As measured, As2SnZn (I-42d) has a volume of 25.04 Å³/atom (diffraction). r2SCAN+rVV10 predicts that As2SnZn in No. 115 has a volume of 24.9 Å³ per atom. r2SCAN predicts that the C3GaNSi3 (011) surface in No. 6 (remark: may be polar) has a surface energy of 2.51 J/m². harmonic phonons (r2SCAN+U, with PBEsol+U's Born charges) predicts that MgMo2O4 in No. 227 has a lowest optical phonon at Γ (negative if imaginary) by r2SCAN+U of 128 cm⁻¹, a highest phonon at Γ without the LO shift by r2SCAN+U of 617 cm⁻¹, a lowest phonon among the waves that double the cell (negative if imaginary) by r2SCAN+U of 83 cm⁻¹, a most imaginary phonon (negative, or 0 if there is none) by r2SCAN+U of 0 cm⁻¹, a top of the phonon spectrum by r2SCAN+U of 657 cm⁻¹ and a mean phonon frequency by r2SCAN+U of 370 cm⁻¹. r2SCAN+rVV10 predicts that Y3AsSe2 in Immm has a density of 5.78 g/cm³, an energy above competing phases of -1 meV/atom, a cohesive energy of 5.61 eV/atom and a states at Fermi level of 0.39 per eV per atom. r2SCAN+rVV10 gives WIn15Sb8P8 in C2 a volume of 29.4 Å³ per atom. LDA predicts that Zn3BeSe4 in P-43m has a net moment of 0.00 μB per atom. a search for surface states (r2SCAN) predicts that GeHg2P4Si in No. 82 (remark: a learned potential puts a cut that couldn't be used 0.10 J/m² lower) has a calculated reach of filled surface states into the gap of 0.00 eV. r2SCAN+rVV10 gives Cs3Te2S in P-62m a net moment of 0.00 μB per atom. r2SCAN, from the Fermi surface gives Cu2RuY3 in No. 123 a mean plasma frequency of 4.61 eV. r2SCAN gives the Nb5W3 (01-18) surface in No. 166 a work function of 4.62 eV. r2SCAN gives the (10-10) surface of Ti4VSi3 in P-31m a surface energy of 2.43 J/m². r2SCAN gives Na2HgO2 in I4/mmm a calculated band gap of 2.09 eV. r2SCAN+rVV10 gives CuSr2Zn2 in No. 12 a net moment of 0.00 μB per atom. r2SCAN+rVV10 predicts that the K3O8V3 (0001) surface in No. 164 (remark: the crystal distorts in a learned potential) has a semilocal electron affinity of 3.40 eV and a semilocal ionisation energy of 4.15 eV. r2SCAN predicts that AgPbY in No. 189 has a bulk modulus of 73 GPa. r2SCAN gives the MgSc2Se4 spinel (110) surface (remark: on (110), next to Sc and Se) a barrier to splitting adsorbed H2 in r2SCAN of 1.07 eV, a barrier to splitting gaseous H2 in r2SCAN of 0.881 eV, an energy of H2's fragments side by side in r2SCAN of 0.70 eV and a transition-state energy for splitting H2 in r2SCAN of 0.88 eV. r2SCAN+rVV10 gives AuBi in P63/mmc a volume of 25.2 Å³ per atom. r2SCAN gives SnTe2Y3 in No. 15 an energy of formation of -1.41 eV per atom. r2SCAN gives the In2OTi6 (22-1) surface in No. 12 a work function of 3.98 eV. r2SCAN gives As4Be2GeSi in No. 82 an energy of formation of -0.27 eV per atom. r2SCAN predicts that hexagonal GaO3Y in No. 185 has a bulk modulus of 174 GPa. r2SCAN gives Rh2SiY2 in No. 71 a calculated band gap of 0.00 eV. r2SCAN gives Sr2Si5N8 in Pmn21 a shear modulus of 97 GPa and a Young's modulus of 245 GPa. r2SCAN predicts that B6Rb in No. 221 has a density of 3.22 g/cm³, an energy above competing phases of -9 meV/atom, a cohesive energy of 5.42 eV/atom and a states at Fermi level of 0.19 per eV per atom.